Calculations on the (110) surface of Ag2HgSiTe3S in Cm with r2SCAN+rVV10 yield an E_surf of 0.37 J/m².
Calculations on InAsTe3 in P21/c, #14 with HSE06 yield a calculated direct gap Eg^dir of 1.39 eV, a calculated band gap including spin-orbit coupling of 1.16 eV, a density of 5.18 g/cm3 and a signed distance to the hull of all other phases (positive above) of 133 meV/atom.
With r2SCAN, we obtain for the calcium manganese oxide Ca6MnO8 in Fm-3m, #225 a net magnetic moment μ of 0.00 μB/atom.
With PBEsol, we obtain for Ni2SbTe in P-6m2 a modulus of rigidity (G) of 50 GPa and a tensile modulus of 131 GPa.
With r2SCAN, we obtain for Ba3Ti3O8 in C2/m a middle principal plasma frequency normalised by the highest of 0.83, a solar-weighted absorptance of a planar surface of 80 %, a T_vis (daylight, 10 nm thick film) of 79 %, a LSPR quality factor −ε′/ε″ (λ = 633 nm) of 0.00, a reflectance R at λ = 633 nm of 15 % and a reflectance difference between polarizations at 633 nm of 17 points.
With LDA, we obtain for nevskite (BiSe) an enthalpy of formation of -0.30 eV per atom. Measurements on BiSe (P-3m1) find a formation enthalpy of -44 kJ/mol (298.15 K, solution calorimetry).
Calculations on 2H-AgGaO2 with perturbation theory (r2SCAN) yield a high-frequency dielectric constant used as input to AMSET of 5.6.
With Boltzmann equation in r2SCAN, we obtain for the yttrium molybdenum nitride YMoN2 in Pnma, #62 (remark: without scattering by electrons; metallic, and in good metals electrons carry most of the heat; the lattice part leaves out scattering by electrons, so may be too high) a r2SCAN anisotropy ratio (max/min) of the lattice thermal conductivity κL at 300 K of 1.77, a lattice thermal conductivity along the least conductive direction at 300 K (r2SCAN) of 18.65 W/m-K and a r2SCAN BTE lattice thermal conductivity at 300 K, averaged over x, y and z of 24.28 W/m-K.
Calculations on Cs2NaTbCl6 in Fm-3m with the Bethe-Salpeter equation for an X-ray absorption spectrum (on r2SCAN's bands) yield a BSE-calculated cross-section σ at the first peak of the chlorine K-edge NEXAFS spectrum of 0.09 Mb.
Calculations on PbSn3O8 in P3221 with HSE06 yield a calculated direct gap Eg^dir of 2.62 eV.
Calculations on FeRh5Ga4 in P4/mmm with r2SCAN yield a density of 10.46 g/cm3, a signed distance to the hull of all other phases (positive above) of 17 meV/atom, a crystal binding energy relative to isolated atoms of 4.96 eV per atom and a DOS at the Fermi level of 0.31 per eV per atom.
Calculations on MgAl2GeN4 in I-42m with r2SCAN with the gap of HSE06, with independent particles yield a highest principal refractive index n_max (1310 nm) of 2.09.
With r2SCAN, we obtain for MnAuSn intermetallic in F-43m, #216 a net magnetic moment μ of 1.40 μB/atom. In experiments on it, the saturation moment per atom is 1.267 μB (saturation magnetisation).
With Boltzmann equation in r2SCAN, with Ge's mass set to 204, we obtain for ternary skutterudite Rh2Ge3S3 in R-3 (temperature: 300, mass of: Ge, mass: 204.0) a relative coherence contribution to the lattice thermal conductivity at 300 K (BTE, r2SCAN, one element's mass changed) of 2.00 %, a relative weight of four-phonon processes in the scattering of heat-conducting phonons at 300 K after changing the mass of one atomic species (r2SCAN Boltzmann transport) of 2.0 %, a Λ50 at 300 K (phonon BTE, r2SCAN, mass of one element changed) of 264.5 nm, a κL along a at 300 K (BTE, r2SCAN, one element's mass modified) of 9.31 W/m-K, a κL along b at 300 K (r2SCAN, phonon BTE, modified mass for one element) of 9.31 W/m-K and a r²SCAN Boltzmann transport lattice thermal conductivity κ_lat along c at 300 K with an artificial mass for one element of 9.55 W/m-K.
Calculations on Y6TeO12 in R-3, #148 (temperature: 300) with Boltzmann equation in r2SCAN yield an avg. lattice thermal conductivity (LTC) at 300 K with the r2SCAN meta-GGA of 6.42 W/m-K, a minimum over directions of the lattice thermal conductivity κl at 300 K from r2SCAN Boltzmann transport of 5.83 W/m-K, an anisotropy factor κ_lat(max)/κ_lat(min) at T = 300 K from the BTE with the r2SCAN meta-GGA of 1.31, an average phonon linewidth-to-frequency ratio at 300 K from the Boltzmann transport equation with r2SCAN of 1.65 % and a wave-like tunneling fraction of the lattice thermal conductivity at 300 K from the Boltzmann transport equation with r2SCAN of 6.59 %.
With time-dependent r2SCAN, we obtain for V5AlC2 in Immm a position of the main maximum of −Im(1/ε) in TD-DFT of 22.6 eV.
Calculations on Sr3AsP in Pnma with G0W0 with spin-orbit coupling yield a calculated energy gap of 1.77 eV.
Calculations on Y4RuIn3 intermetallic in Im-3m, #229 with r2SCAN yield an enthalpy of formation of -0.49 eV per atom.
Calculations on the lithium lutetium chloride Li3LuCl6 in C2, #5 with r2SCAN yield a net magnetic moment μ of 0.00 μB/atom.
Calculations on the yttrium hafnium nitride Y5Hf3N8 in R-3m, #166 with r2SCAN yield a net magnetic moment μ of 0.00 μB/atom.
With HSE06, we obtain for PKU-5 (Al4B6O15) a calculated direct gap Eg^dir of 8.01 eV.
With r2SCAN, we obtain for the titanium molybdenum carbide Ti2Mo2C3 in C2/m, #12 a cell volume per atom of 11.3 Å³ per atom.
Calculations on Rb2HgAsI6 in Fm-3m, #225 with r2SCAN+rVV10 yield a cell volume per atom of 40.8 Å³ per atom.
With r2SCAN, we obtain for the niobium iron nitride Nb4Fe2N in Fd-3m, #227 a net magnetic moment μ of 0.69 μB/atom.